Computed values

Within vdW-DF-cx, Tl2Cd2(SO4)3 [P213] is found to have an elastic constant C33 of 63.8 GPa, an elastic constant C44 of 19.6 GPa and an elastic constant C66 of 19.6 GPa. In experiments on it, the C44 is 19.5 GPa (I (cubic), single crystal, Brillouin scattering).
Within rVV10, CaTi2O4-type Cr2MgO4 is found to have an elastic constant C33 of 349 GPa, an elastic constant C44 of 115 GPa and an elastic constant C66 of 113 GPa.
Within LAK, hP12-WB2 is found to have an elastic constant C33 of 685 GPa, an elastic constant C44 of 226 GPa and an elastic constant C66 of 238 GPa.
Within BEEF-vdW, ScSmO3 [Pnma, No. 62] is found to have an elastic constant C33 of 271 GPa, an elastic constant C44 of 81.8 GPa and an elastic constant C66 of 98.9 GPa.
Within HSE06 hybrid DFT, AuGa2 [Fm-3m] is found to have an elastic constant C33 of 91.9 GPa, an elastic constant C44 of 26.6 GPa and an elastic constant C66 of 26.6 GPa.
Within vdW-DF2, LaPO4 [P21/c] is found to have an elastic constant C33 of 163 GPa, an elastic constant C44 of 43.8 GPa and an elastic constant C66 of 42.3 GPa.
Within HSE06 hybrid DFT, diopside (MgCaSi2O6) [C2/c, No. 15] is found to have an elastic constant C33 of 274 GPa, an elastic constant C44 of 80.0 GPa and an elastic constant C66 of 69.4 GPa.
Within r2SCAN0, LaRu4Sb12 [Im-3] is found to have an elastic constant C33 of 236 GPa, an elastic constant C44 of 46.8 GPa and an elastic constant C66 of 46.8 GPa.
BiAgCs2Cl6 double perovskite was studied in r2SCAN+D3, where its elastic constant C33 equals 50.9 GPa, its elastic constant C44 equals 9.1 GPa and its elastic constant C66 equals 9.1 GPa. In experiments on it, the C44 is 8.55 GPa (single crystal, 293 K, Brillouin light scattering).
Within r2SCAN meta-GGA, diamond-cubic Ge [Fd-3m] is found to have an elastic constant C33 of 126 GPa, an elastic constant C44 of 67.3 GPa and an elastic constant C66 of 67.3 GPa. Experimentally, Ge (Fd-3m) has a C44 of 67.3 GPa (diamond structure, elastic wave velocity).
sylvite (KCl) was studied in revPBE+D3, where its elastic constant C33 equals 42.1 GPa, its elastic constant C44 equals 5.4 GPa and its elastic constant C66 equals 5.4 GPa. Experiment gives KCl (Fm-3m) a C44 of 6.3 GPa (cubic, single crystal).
AlO2H [Pmn2_1, No. 31] was studied in PBE0, where its elastic constant C33 equals 344 GPa, its elastic constant C44 equals 161 GPa and its elastic constant C66 equals 128 GPa.
PdCoO2 delafossite was studied in PBE+U, where its elastic constant C33 equals 544 GPa, its elastic constant C44 equals 59.6 GPa and its elastic constant C66 equals 98.0 GPa.
GdFe3(BO3)4 [R32] was studied in PBE0, where its elastic constant C33 equals 217 GPa, its elastic constant C44 equals 51.3 GPa and its elastic constant C66 equals 75.7 GPa.
L12 Al3Sc was studied in SCAN, where its elastic constant C33 equals 195 GPa, its elastic constant C44 equals 73.2 GPa and its elastic constant C66 equals 73.2 GPa.
rock-salt KBr was studied in r2SCAN+D3, where its elastic constant C33 equals 43.6 GPa, its elastic constant C44 equals 5.2 GPa and its elastic constant C66 equals 5.2 GPa. Measurements on KBr (Fm-3m) find a C44 of 5.2 GPa (NaCl structure, single crystal, 77 K, adiabatic).